DFT results

According to DFT (PBEsol), Sr2PdPtP2 (Pc) has a θ$_{D}$ from elastic constants of 292.4 K. According to r2SCAN meta-GGA, trigonal KLaSnF$_{6}$ (P3, no. 143) has a θ$_{D}$ from elastic constants of 277.1 K. According to HSE06 hybrid DFT, tetragonal Mg$_{2}$TaIn (P4/mmm, no. 123) has a θ$_{D}$ from elastic constants of 350.6 K. According to DFT (PBEsol), tetragonal MgGeN$_{2}$ (I$\bar{4}$2d, no. 122) has a θ$_{D}$ from elastic constants of 616.3 K. At the DFT (PBEsol) level, tetragonal Mo$_{2}$RhCu (P4/mmm, no. 123) shows a θ$_{D}$ from elastic constants of 412.4 K. At the HSE06 hybrid DFT level, tetragonal InSb$_{2}$O$_{4}$Br (P4/mmm, no. 123) shows a θ$_{D}$ from elastic constants of 328.6 K. According to DFT (PBEsol), arsenopyrite-type FeSbS has a θ$_{D}$ from elastic constants of 500.5 K. At the DFT (PBEsol) level, Zr2NbSb (Ama2) shows a θ$_{D}$ from elastic constants of 219.5 K. At the DFT (PBEsol) level, FrYSe2 (R-3m) shows a θ$_{D}$ from elastic constants of 202.1 K. According to vdW-DF, orthorhombic K$_{2}$NaI$_{3}$ (Immm, no. 71) has a θ$_{D}$ from elastic constants of 149.7 K. At the DFT (PBEsol) level, monoclinic ZnSiGeO$_{5}$ (C2/c, no. 15) shows a θ$_{D}$ from elastic constants of 577.5 K. At the DFT (PBEsol) level, orthorhombic Ti$_{3}$Ta$_{2}$NbCu$_{3}$Ru$_{3}$ (Cmm2, no. 35) shows a θ$_{D}$ from elastic constants of 358.0 K. According to SevenNet-0 (machine-learned potential), monoclinic BaCa$_{4}$O$_{5}$ (C2/m, no. 12) has a θ$_{D}$ from elastic constants of 477.0 K. At the DFT (PBEsol) level, tetragonal TaAu (P4/nmm, no. 129) shows a θ$_{D}$ from elastic constants of 154.4 K. According to HSE06 hybrid DFT, trigonal Al$_{3}$N$_{2}$P (P3m1, no. 156) has a θ$_{D}$ from elastic constants of 715.8 K. According to DFT (PBEsol), tetragonal ZrCuAl$_{2}$ (P4/mmm, no. 123) has a θ$_{D}$ from elastic constants of 494.1 K. According to DFT (PBEsol), monoclinic W$_{4}$CuAgAl$_{6}$ (C2/m, no. 12) has a θ$_{D}$ from elastic constants of 344.2 K. According to DFT (PBEsol), β-CuAlO$_{2}$ has a θ$_{D}$ from elastic constants of 459.7 K. At the DFT (PBEsol) level, orthorhombic PbGe$_{3}$Si$_{6}$ (Imm2, no. 44) shows a θ$_{D}$ from elastic constants of 359.7 K. According to SOGGA11, tetragonal VNi (P4/mmm, no. 123) has a θ$_{D}$ from elastic constants of 451.0 K. According to PET-OMat-S (machine-learned potential), tetragonal Co$_{4}$Ni$_{2}$AlIn$_{5}$ (I4/mmm, no. 139) has a θ$_{D}$ from elastic constants of 287.2 K. According to PET-OMat-S (machine-learned potential), orthorhombic In$_{3}$PAsSb (C222, no. 21) has a θ$_{D}$ from elastic constants of 230.5 K. According to DFT (PBEsol), monoclinic K$_{2}$AcSbTe$_{4}$ (P2/m, no. 10) has a θ$_{D}$ from elastic constants of 165.4 K. At the DFT (PBEsol) level, tetragonal TiNbNi (I4mm, no. 107) shows a θ$_{D}$ from elastic constants of 330.3 K. According to DFT (PBEsol), In2Al2PAs3 (P-4m2) has a θ$_{D}$ from elastic constants of 312.5 K. At the DFT (PBEsol) level, ScB2 (P6/mmm) (on the lattice of AlB2) shows a θ$_{D}$ from elastic constants of 1292 K. Experiment gives unstrained ScB2 (AlB2 type, P6/mmm) a Debye temperature of 790 K (calorimetric, corrected value from low-temperature heat capacity). According to DFT (PBEsol), RhPd2Sn (P4/mmm) has a θ$_{D}$ from elastic constants of 318.8 K. At the DFT (PBEsol) level, tetragonal TaGa$_{2}$Al (I$\bar{4}$m2, no. 119) shows a θ$_{D}$ from elastic constants of 434.3 K. At the DFT (PBEsol) level, hexagonal ScS (P$\bar{6}$m2, no. 187) shows a θ$_{D}$ from elastic constants of 545.2 K. At the DFT (PBEsol) level, tetragonal MoCuZn$_{2}$ (P4/mmm, no. 123) shows a θ$_{D}$ from elastic constants of 324.1 K. At the SOGGA level, tetragonal MgCu$_{2}$Ga (P4/mmm, no. 123) shows a θ$_{D}$ from elastic constants of 341.1 K. At the DFT (PBEsol) level, tetragonal NiO (P4$_{2}$/mmc, no. 131) shows a θ$_{D}$ from elastic constants of 466.1 K. Measurements on NiO (Fm-3m) find a Debye temperature of 595 K (single crystal, calorimetric, low-temperature specific heat).